According to B3LYP, trigonal Te (P3121) (remark: it relaxed far from the starting structure) has a computed band gap of 2.1 eV. As measured, it has a band gap of 0.33 eV.

According to vdW-DF-cx, wurtzite magnesium telluride has a length of lattice vector a of 4.588 Å and a cell length c of 7.437 Å. Experiment gives it a = 4.53, c = 7.36 Å (wurtzite (B4)).

According to DFT-PBE, Li₂WO₃(TeO₃) (P2₁/c, no. 14) has a formation energy of -1.9 eV atom⁻¹.

According to r²SCAN0, antifluorite disodium sulfide has an elastic stiffness coefficient c33 of 59.3 GPa, an elastic stiffness coefficient c44 of 19.6 GPa and an elastic stiffness coefficient c66 of 19.6 GPa. Measurements on it find a C44 of 21.3 GPa (antifluorite).